Simulation summary

Compound & Space group & Case & observed & Functional & Result \\
\hline
CaF2 & P-62m & no spin & CaF2 (Fm-3m): volume = 13.59 Å³/atom (298 K, diffraction) & DFT-r2SCAN & atomic volume 12.1 Å³ per atom \\
KPbO2F & P4/mbm & - & - & DFT-HSE06 & theoretical bandgap 0.62 eV \\